At the DFT-HSE06 level, monoclinic LiAuTe4 (P2/c) shows a computed smallest direct band-gap energy E_g,dir of 1.03 eV. According to r²SCAN+rVV10, cubic Cs2PbPdBr6 (Fm-3m) has a computed smallest direct band-gap energy E_g,dir of 0.46 eV. According to DFT-HSE06, orthorhombic Y3GaO6 (Cmc21) has a computed smallest direct band-gap energy E_g,dir of 5.60 eV and a mass per unit volume of 5.44 g cm⁻³. Experimentally, it has a band gap of 5.49 eV (powder, UV-visible absorption). According to DFT-HSE06, rhombohedral Cr2S3 (R-3) has a computed smallest direct band-gap energy E_g,dir of 1.39 eV. When it is measured, the band gap is 0.98 eV (powder, UV-Vis absorption).